Computed values

Ga2Al2GeO8 [C2/m] (on the lattice of Ga2Al2SiO8) was studied in PBEsol, where its lowest optical phonon frequency at Γ (imaginary shown as negative) equals 141.8 1/cm, its average high-frequency dielectric constant equals 3.514 and its orientationally averaged refractive index in the long-wavelength limit equals 1.875.
Ni [Fm-3m, #225] was studied in PBE, where its density of states within about 0.2 eV of the Fermi energy equals 1.708 states/eV per atom, its Fermi velocity averaged over the Fermi surface equals 2.749 10⁵ m/s, its spin polarisation of the electronic states near the Fermi level equals -79.62 % and its maximum site-projected spin moment equals 0.606 μB. When Ni (Fm-3m) is measured, the ordered moment is 0.62 μB (for Ni, neutron scattering).
Within MACE-MPA-0 (machine-learned potential), hcp Ru [P63/mmc, #194] (-1.2% (11-20) biaxial strain) is found to have a lowest optical phonon frequency at Γ (imaginary shown as negative) of 189.0 1/cm.
Ag2GaAlO4 [C2/m, #12] (at a pressure of 20 GPa) was studied in HSE06@PBE, where its calculated minimum vertical band gap equals 3.181 eV.
Within PBEsol0, Ni2GeO4 [Fd-3m] (-0.75% biaxial strain in the (001) plane) is found to have a maximum site-projected spin moment of 1.697 μB. Experimentally, unstrained Ni2GeO4 (cubic, Fd-3m) has an ordered moment of 2.2 μB (for Ni, 4.2 K).
Within LDA, KGaF4 [I-4m2, #119] is found to have a bulk modulus K of 38 GPa.
Within r2SCAN+SOC, HfN [P63mc] is found to have a density of states within about 0.2 eV of the Fermi energy of 0.676 states/eV per atom and a Fermi velocity averaged over the Fermi surface of 3.891 10⁵ m/s.
Within PBE+D3(BJ), TiMoSe4 [P-6m2] (-1.5% uniaxial strain along [0001]) is found to have an a-axis length of 3.359 Å, a c lattice constant of 12.31 Å, a crystal density of 6.343 g/cc, an average nearest-neighbor distance ⟨dNN⟩ of 2.537 Å, a distance from molybdenum to the closest atom in its first coordination shell of 2.540 Å and a d_max from Mo to its first coordination shell of 2.540 Å.
HfMo3N4 [P-3m1, #164] (-4.5% (0001) biaxial strain, out-of-plane dimension fixed) was studied in r2SCAN, where its average nearest-neighbor distance ⟨dNN⟩ equals 2.131 Å, its distance from nitrogen to the closest atom in its first coordination shell equals 2.117 Å and its d_max from N to its first coordination shell equals 2.202 Å.
Within PW91, a nanosheet of ordered GaSe0.5S0.5 (remark: doubtful) is found to have an E_vac − E_VBM of 5.95 eV.
Rb3CrSi2O7 [C2/c, #15] was studied in r2SCAN, where its total magnetic moment per atom equals 0.23 μ_B/atom.
Within PBEsol, TiPtSi [Pnma, #62] (+1% (010) biaxial strain) (remark: without LO-TO splitting) is found to have a highest optical phonon frequency at Γ of 442 1/cm.
Within PBEsol, B3 BeS is found to have an isotropic Poisson ratio (VRH) of 0.222, a polycrystalline longitudinal sound velocity of 8.771 km s⁻¹, a transverse wave speed cT in a polycrystalline solid of 5.241 km s⁻¹ and a Debye temperature derived from elastic moduli of 713.5 K.
Within PBEsol, Ba2HfZrO6 [P4/mmm, #123] (-1.6% (110) biaxial strain) is found to have an a-axis length of 4.154 Å, a c lattice constant of 8.197 Å, a crystal density of 7.521 g/cc, an average nearest-neighbor distance ⟨dNN⟩ of 2.227 Å, a distance from barium to the closest atom in its first coordination shell of 2.897 Å and a d_max from Ba to its first coordination shell of 2.977 Å.
Within PBEsol, VCo2NiSi2 [Pmn21, #31] (at a pressure of 2 GPa) is found to have a calculated bandgap of 0.00 eV.
Au2Co7Sn3 [P3m1, #156] was studied in PBEsol, where its density of states within about 0.4 eV of the Fermi energy equals 1.123 states/eV per atom, its spin polarisation of the electronic states near the Fermi level equals -59.59 % and its maximum site-projected spin moment equals 1.605 μB.
Within PBE, 2H-AlP (under uniaxial strain of +2% in the [1-100] direction) is found to have a lowest optical phonon frequency at Γ (imaginary shown as negative) of 104.7 1/cm and an average high-frequency dielectric constant of 8.202. Experiment gives unstrained AlP (F-43m) an electronic permittivity of 7.54.
Within PBE, SrAl2ZrO6 [R32, #155] (at a pressure of 12 GPa) is found to have an a-axis length of 5.207 Å, a c lattice constant of 12.57 Å, a crystal density of 5.550 g/cc, an average nearest-neighbor distance ⟨dNN⟩ of 1.936 Å, a distance from zirconium to the closest atom in its first coordination shell of 2.064 Å and a d_max from Zr to its first coordination shell of 2.064 Å.
Within r2SCAN+D3(BJ), ordered As2Se0.5S0.5 [Pc, #7] is found to have a volume of 22.1 Å³/atom.
A nanosheet of W2Mo2STe7 (both in-plane lattice constants changed by +0.75%) was studied in LDA (remark: doubtful), where its WF equals 4.71 eV.
Within PBEsol, Y2GaN3 [Cm, #8] is found to have a volume of 15.2 Å³/atom.
ordered In0.5Ga0.5P [P3m1, #156] (+1.6% (0001) biaxial strain) was studied in HSE06@PBE, where its calculated minimum vertical band gap equals 1.012 eV. In the lab, unstrained In0.5Ga0.5P (alloy, F-43m) shows a band gap of 1.85 eV (direct).
Within PET-OMat-S (machine-learned potential), La2AuCoSb4 [P-4m2, #115] (+1.5% (001) biaxial strain) is found to have a volume of 26.0 Å³/atom.
CsBiO3 [Pm-3m, #221] (under uniaxial strain of -0.8% in the [001] direction) was studied in LDA (remark: doubtful), where its density of states within about 0.2 eV of the Fermi energy equals 0.666 states/eV per atom.
Within PBE, BaPbZr2O6 [P4/mmm] is found to have a volume of 15.0 Å³/atom.
Within HSE06@PBE, MgB2ZrO6 [R-3] is found to have a calculated bandgap of 6.37 eV.
Mn2CoNiSb2 [R3m] was studied in MACE-MPA-0 (machine-learned potential) (remark: without LO-TO splitting), where its highest optical phonon frequency at Γ equals 223 1/cm.
CoNiSi2 [Pmm2, #25] was studied in PBE, where its a-axis length equals 2.907 Å, its unit cell dimension b equals 3.320 Å, its c lattice constant equals 4.747 Å, its crystal density equals 6.299 g/cc, its average nearest-neighbor distance ⟨dNN⟩ equals 2.356 Å and its distance from nickel to the closest atom in its first coordination shell equals 2.365 Å.
Within PBE, a nanosheet of SnBiSbTe4 (both in-plane lattice constants changed by -1.5%) is found to have an E_vac − E_CBM of 4.17 eV.
ScMn5Sn2C2 [I4/mmm, #139] was studied in PBE (remark: doubtful), where its density of states within about 0.2 eV of the Fermi energy equals 0.793 states/eV per atom.
Within PBE, ZrTiN [Pmn21, #31] is found to have a density of states within about 0.2 eV of the Fermi energy of 0.511 states/eV per atom.
Within LDA, RhAg4 [I4/m, #87] is found to have a volume of 15.5 Å³/atom.